Calculated properties

| Crystal | Space group | Functional | Volume per atom [Å^3/atom] | experiment |
|---|---|---|---|---|
| magnesium metavanadate | #4 | r²SCAN | 11.2 | MgV2O6 (C2/m): volume = 11.28 Å³/atom (diffraction) |
| LaCu5Ag | Pnma | r²SCAN | 15.7 | - |
| TiInPSe5 | #12 | r²SCAN+rVV10 | 26.9 | - |
| Ce2S5 | #137 | r²SCAN | 20.6 | - |
| PdRhLa2 | #12 | r²SCAN | 24.7 | - |
| CdCeI6 | #162 | r²SCAN+rVV10 | 41.4 | - |
| CuAgNa2Cl4 | #31 | r²SCAN+rVV10 | 21.4 | - |
| Ga2Sc5Te | #140 | r²SCAN | 21.5 | - |
| C6H12FeN8O8 | #2 | r²SCAN+rVV10 | 9.4 | volume = 10.66 Å³/atom (123 K, diffraction) |
| ZrGeTeSe3 | Cmc21 | r²SCAN+rVV10 | 27.0 | - |
| SbSe2 | #8 | r²SCAN+rVV10 | 27.9 | - |
| Al3W2Hf4C3 | #15 | r²SCAN | 15.0 | - |
| Rh2Y5 | #15 | r²SCAN | 26.5 | - |
| YScIn2Te4 | P2/m | r²SCAN+rVV10 | 31.6 | - |
| In2Cd2PdNiLi2 | #115 | r²SCAN | 16.5 | - |
| Pt8Ni2Fe | #12 | r²SCAN | 14.3 | - |